Simulation summary

HSE06 hybrid DFT predicts that Ga2AlSb3 (P3m1, no. 156) has a computed direct gap E_g,dir of 0.622 eV.
PBE+D3 predicts that NaCuH2S2 (Pccm) (+1% biaxial strain in the (010) plane, other dimensions held) has a computed direct gap E_g,dir of 1.640 eV.
HSE06@PBE gives ordered W0.25Mo0.75Te2 (Pmm2, no. 25) (under +3% shear between [010] and [001]) a computed direct gap E_g,dir of 1.267 eV.
WC predicts that Sr3SiS (P3m1, no. 156) (under 4 GPa pressure) has a computed direct gap E_g,dir of 0.472 eV.
revPBE+D3(BJ) gives CdZn2S3 (P3m1, no. 156) a computed direct gap E_g,dir of 1.554 eV.
r2SCAN+D3(BJ)+SOC gives Ba2HfTiO6 (Pmm2) (at 3 GPa) a computed direct gap E_g,dir of 3.050 eV.
DFT (PBEsol) gives ordered In0.5Ga1.5O3 (R-3, no. 148) a computed direct gap E_g,dir of 2.133 eV. Measurements on In0.5Ga1.5O3 (alloy, monoclinic beta-Ga2O3 type (dominant), C2/m) find a band gap of 4.55 eV (film).
DFT (PBE) predicts that MgInAlO4 (R3m) has a computed direct gap E_g,dir of 2.689 eV.
HSE06 hybrid DFT gives SrPbLa4O8 (Amm2) a computed direct gap E_g,dir of 4.511 eV.
PBE+D3 predicts that ordered Cd0.5Zn0.5Se (P3m1, no. 156) has a computed direct gap E_g,dir of 0.763 eV. Experimentally, Cd0.5Zn0.5Se (alloy, F-43m) has a band gap of 2.1 eV (experimental value quoted from Adachi's 2009 compilation).
DFT-LDA predicts that ordered In0.75Ga0.25P (Cm, no. 8) (+1% strain along [001], no Poisson relaxation) has a computed direct gap E_g,dir of 0.367 eV. When In0.75Ga0.25P (P63mc) is measured, the band gap is 1.6 eV (nanostructure, 10 K, photoluminescence assigned to band-to-band emission).
HSEsol predicts that TiSn2SiO8 (P3m1) has a computed direct gap E_g,dir of 4.817 eV.